{"compound": "ordered WSe0.25S1.75", "space_group": "Cm", "system": "biaxially strained by -2.4% in the (100) plane", "method": "DFT (PBE)", "calculated band gap Eg [eV]": 0.9}
{"compound": "Ti3CN2", "space_group": "C2/m", "method": "PET-OMat-S (machine-learned potential)", "V/N [Å³ per atom]": 10}
{"compound": "Sc5In2N7", "space_group": "I4/mmm", "system": "biaxially strained by +2% in the (110) plane", "method": "DFT (PBE)", "calculated direct gap Eg,dir [eV]": 0.262}
{"compound": "rhombohedral Bi", "space_group": "R-3m", "system": "+3% uniaxial strain parallel to [1-100]", "method": "DFT (PBEsol)", "remark": "doubtful: the cells may differ in a second way, such as a distortion that only some of them made, so their differences needn't come from the stated change", "V/N [Å³ per atom]": 34, "observed": "unstrained Bi (R-3m): volume = 34.99 Å³/atom (4 K, diffraction)"}
{"compound": "CrWN2", "space_group": "P3m1", "system": "ordered, space group P3m1, 6% unlike pairs", "method": "DFT (PBEsol)", "E_form [eV per atom]": -0.8}
{"compound": "Bh CoPt", "space_group": "P-6m2", "system": "at 6 GPa", "method": "DFT (PBEsol)", "magnetic moment [μ_B/atom]": 1.1, "observed": "CoPt (tetragonal, P4/mmm) at ambient pressure: saturation moment per atom = 1.18 μB"}
{"compound": "SnTe", "space_group": "Fm-3m", "system": "using the GeTe cell parameters", "method": "DFT (PBEsol)", "mean nearest-neighbor separation [angstrom]": 2.951, "avg. NN distance at the Sn site (6 neighbors) [angstrom]": 2.951}
{"compound": "antiperovskite Mn3GaC", "space_group": "Pm-3m", "system": "alternating spin-up and spin-down (111) planes", "method": "DFT (PBE)", "remark": "doubtful: it includes the strain energy of another functional's geometry", "energy difference ΔE with respect to the ferromagnetically initialised state [meV per Mn atom]": -20.72}
{"compound": "GaAlCO", "space_group": "P3m1", "system": "+3.6% uniaxial strain parallel to [0001]", "method": "MACE-MPA-0 (machine-learned potential)", "remark": "doubtful: it relaxed to a cell whose proportions differ from the given one's by over 8%", "V/N [Å³ per atom]": 13}
{"compound": "Ga4Al4N5P3", "space_group": "Pm", "method": "HSE06 hybrid DFT", "remark": "doubtful: the step to a band edge, which was taken from another method's bands, may not hold here", "calculated band gap Eg [eV]": 0.0}
{"compound": "orthorhombic Ta3N5", "system": "biaxially strained by -3% in the (001) plane", "method": "mBJ", "calculated direct gap Eg,dir [eV]": 2.421}
{"compound": "Hf2CSe2", "space_group": "I4/mmm", "method": "PBE+D3(BJ)", "V/N [Å³ per atom]": 21}
{"compound": "Cd2As2O7", "space_group": "C2/m", "system": "using the Mg2As2O7 cell parameters", "method": "DFT (PBEsol)", "remark": "without LO-TO splitting", "highest phonon wavenumber at q = 0 (without LO–TO splitting) [cm-1]": 1013}
{"compound": "AlB2-type TiB2", "space_group": "P6/mmm", "system": "-1% biaxial strain in the (11-20) plane", "method": "DFT (PBEsol)", "unit-cell edge length a [angstrom]": 2.998, "c [angstrom]": 3.155, "density [g/cm³]": 4.669, "mean nearest-neighbor separation [angstrom]": 1.931, "smallest first-neighbour distance of titanium [angstrom]": 2.337, "largest Ti–ligand distance in the first coordination shell [angstrom]": 2.351, "observed": "unstrained TiB2 (P6/mmm): a = 3.027, c = 3.23 Å (polycrystal, X-ray diffractometry), density = 4.5 g/cm³ (whisker)"}
{"compound": "GaSb-I", "system": "+1% uniaxial strain parallel to [001]", "method": "DFT (PBE)", "V/N [Å³ per atom]": 30}
{"compound": "cuprite (Cu2O)", "system": "biaxially strained by +2.4% in the (110) plane", "method": "MACE-MPA-0 (machine-learned potential)", "lowest zone-centre optic mode frequency (negative when imaginary) [cm-1]": 55.86}
{"compound": "ordered Hf0.5Zr0.5NbN2", "space_group": "P2/m", "system": "biaxially strained by -1.6% in the (001) plane", "method": "DFT (PBE)", "N(E) within ~0.2 eV of EF [states/eV per atom]": 0.341}
{"compound": "ordered GaP0.25As0.75", "space_group": "Amm2", "method": "r2SCAN meta-GGA", "direction-averaged hole mass mh (harmonic mean) [m0]": 0.147}
{"compound": "wurtzite SiGe", "space_group": "P63mc", "method": "GFN1-xTB (tight binding)", "VRH shear modulus G [GPa]": 37.49, "E_VRH [GPa]": 96.56, "ΔE (vs. P-6m2 phase) [meV/atom]": 13.42, "ν_VRH": 0.288, "empirical Vickers hardness estimate [GPa]": 5.661}
{"compound": "CaCd2AsBi", "space_group": "P3m1", "method": "PET-OMAD-S (machine-learned potential)", "elastic stiffness coefficient c44 [GPa]": 13.69}
{"compound": "TlCrVO5", "space_group": "Pmn21", "method": "PBE+U", "E_form [eV per atom]": -1.9}
{"compound": "argutite (GeO2)", "system": "-3% uniaxial strain parallel to [001]", "method": "HSE06@PBE", "calculated band gap Eg [eV]": 3.5, "observed": "unstrained GeO2 (rutile, P42/mnm): band gap = 4.68 eV"}
{"compound": "lime (CaO)", "method": "r2SCAN meta-GGA", "V/N [Å³ per atom]": 14, "observed": "volume = 13.92 Å³/atom (300 K, diffraction)"}
{"compound": "Ge3Si", "space_group": "P-4m2", "system": "-3% biaxial strain in the (100) plane", "method": "PET-MAD-S 1.6 (machine-learned potential)", "E_strain [meV/atom]": 19.28, "average in-plane stress (tensile positive) [GPa]": -4.812}